Calculated properties

| compound | symmetry | system | method | remark | result | experimental value |
|---|---|---|---|---|---|---|
| tetragonal In5GaS8 | I-4 | -2% uniaxial strain parallel to [110] | PET-OMAD-S (machine-learned potential) | doubtful: this method may have relaxed the cell to another structure than the given one | lowest optical phonon frequency at Γ (imaginary shown as negative) 30.05 cm^-1 | - |
| monoclinic PdPt5 | C2/m | - | HSE06 hybrid DFT | - | average volume per atom 15.1 Å³ per atom | - |
| trigonal TiRhZn | P-3m1 | - | r2SCAN meta-GGA | - | c-axis resistivity–mean free path product 25.31 10⁻¹⁶ Ω m² | - |
| hexagonal strontium oxide | P63mc | - | r2SCAN+D3(BJ)-ATM | - | lowest optical phonon frequency at Γ (imaginary shown as negative) 47.33 cm^-1; one-third of the trace of the high-frequency dielectric tensor 3.142; n∞ (orientational average) 1.773; optical birefringence (extraordinary minus ordinary) 0.014 | SrO (Fm-3m): refractive index = 1.867 (at 600 nm); SrO (NaCl type, Fm-3m): electronic permittivity = 3.31 |
| ScAlO3 | Pmn21 | on the lattice of GaAlO3 | HSE06 hybrid DFT | - | calculated bandgap 5.07 eV | - |
| monoclinic CsK2Rb2F5 | C2/m | - | DFT (PBEsol) | - | average volume per atom 21.6 Å³ per atom | - |
| orthorhombic TaGa | Cmcm | - | PET-MAD-S 1.6 (machine-learned potential) | - | average volume per atom 16.3 Å³ per atom | - |
| orthorhombic Ta4CN3 | Cmm2 | - | HSE06 hybrid DFT | doubtful: it includes the strain energy of another functional's geometry | heat of formation -1.05 eV atom⁻¹ | - |
| hexagonal CaAuAs | P-6m2 | - | PET-MAD-S 1.6 (machine-learned potential) | - | lowest optical phonon frequency at Γ (imaginary shown as negative) 48.09 cm^-1 | - |
| La4CdNiO4 | Cmmm | - | r2SCAN meta-GGA | - | average volume per atom 21.8 Å³ per atom | - |
| orthorhombic nickel(II) telluride | Cmcm | - | DFT-LDA | - | electronic DOS in a window of about ±0.2 eV centered on the Fermi energy 0.558 states/eV per atom; average vF 4.516 10⁵ m/s | - |
| tetragonal TiNiSi4 | P4/mmm | under biaxial strain of +1.6% in the (100) plane, other dimensions fixed | r2SCAN meta-GGA | - | electronic DOS in a window of about ±0.2 eV centered on the Fermi energy 0.360 states/eV per atom; unscreened plasma energy averaged over polarisation directions 3.924 eV; direction-averaged ρλ 16.52 10⁻¹⁶ Ω m²; strain energy per atom 8.326 meV per atom; mean in-plane stress (negative in compression) 5.511 GPa | - |
| tetragonal Sc2GaAlN4 | P4/mmm | - | DFT (PBEsol) | - | harmonic mean of the directional hole effective masses 0.252 m_e; G_Hill 159.0 GPa; Hill-averaged Young's modulus 383.6 GPa; C11 461.4 GPa; C12 66.84 GPa | - |
| rhombohedral HfOHI | R-3m | - | r2SCAN+rVV10 | doubtful: it includes the strain energy of another functional's geometry | heat of formation -1.91 eV atom⁻¹ | - |
| rhombohedral LaFClI | R3m | under biaxial strain of +1.5% in the (0001) plane, other dimensions fixed | DFT-LDA | - | calculated bandgap 2.84 eV | - |
| RbLiZnF6 | P312 | -1.5% uniaxial strain along [0001] | PET-OMAD-S (machine-learned potential) | - | average volume per atom 15.5 Å³ per atom | - |
| NiRh2 | Immm | - | MACE-MPA-0 (machine-learned potential) | - | B0 245 GPa | - |
| rhombohedral Sr2PdSe | R-3m | - | PET-OMat-S (machine-learned potential) | - | heat of formation -1.20 eV atom⁻¹ | - |
| triclinic Ag2NbAsO6 | P-1 | - | SevenNet-l3i5 (machine-learned potential) | - | lowest optical phonon frequency at Γ (imaginary shown as negative) 33.68 cm^-1 | - |
| titanite-type CaSi2O5 | C2/c | - | r2SCAN meta-GGA | - | average volume per atom 10.0 Å³ per atom | volume = 10.00 Å³/atom (diffraction) |
| tetragonal RuCd2 | P4/mmm | same cell size and shape as RuIn2 | HSE06 hybrid DFT | - | lowest optical phonon frequency at Γ (imaginary shown as negative) 79.96 cm^-1 | - |
| tetragonal ZnAlBO4 | I-4 | +1.6% equibiaxial strain in (001) | DFT (PBEsol) | - | average volume per atom 10.2 Å³ per atom | - |
| wolframite-type scandium niobate | P2/c | +2% equibiaxial strain in (001) | r2SCAN meta-GGA | - | calculated bandgap 3.95 eV | ScNbO4 (P2/c): optical gap = 4.8 eV (from a fit with excitons, not a Tauc plot, at room temperature, by diffuse reflectance, on a powder) |
| cubic VIr7 | Fm-3m | - | SevenNet-0 (machine-learned potential) | - | lowest optical phonon frequency at Γ (imaginary shown as negative) 23.86 cm^-1 | - |
| cubic BaSrCaFeO6 | F-43m | - | HSE06 hybrid DFT | - | average volume per atom 13.4 Å³ per atom | - |
| cubic TiAuZnIn | F-43m | - | r2SCAN meta-GGA | - | heat of formation -0.15 eV atom⁻¹ | - |
| CoNiCu8 | P2/m | - | DFT (PBEsol) | - | B0 180 GPa | - |
| monoclinic AlIn3P4 | Cm | - | HSE06 hybrid DFT | - | calculated bandgap 2.00 eV | AlIn3P4 (alloy, P63mc): band gap = 2.05 eV (nanostructure, 300 K, cathodoluminescence) |
| orthorhombic Sr4Ir2Pt2CN3 | Fmmm | - | MACE-MPA-0 (machine-learned potential) | - | G_Hill 34.33 GPa; Hill-averaged Young's modulus 90.57 GPa; maximum zone-centre vibrational frequency of the computational cell 865.8 cm^-1; Voigt-Reuss-Hill Poisson ratio ν_VRH 0.319; longitudinal wave velocity of the polycrystalline aggregate 3.927 km/s; transverse elastic wave velocity in the polycrystal 2.024 km/s | - |
| rhombohedral InGa5B2Sb8 | R3m | uniaxial [11-20] strain of -3%, laterally clamped | MACE-MPA-0+D3(BJ) (machine-learned potential) | - | strain energy per atom 6.781 meV per atom; uniaxial stress (tension positive) -2.756 GPa | - |
| rhombohedral InGa4Sb2As3 | R3m | - | PET-OMat-S (machine-learned potential) | - | average volume per atom 27.5 Å³ per atom | - |
| orthorhombic magnesium peroxide | Pnnm | - | PET-MAD-S 1.6 (machine-learned potential) | - | average volume per atom 9.6 Å³ per atom | - |